Benchmark for Sr2MnSi2O7 (P-421m)

Lattice constant a. Experiment gives 8.121 Å (melilite, tetragonal, 10 K, neutron powder diffraction). Calculations give 8.141 Å with hybrid DFT (HSE06), 8.134 Å with DFT (r2SCAN) and 8.227 Å with PBE+U.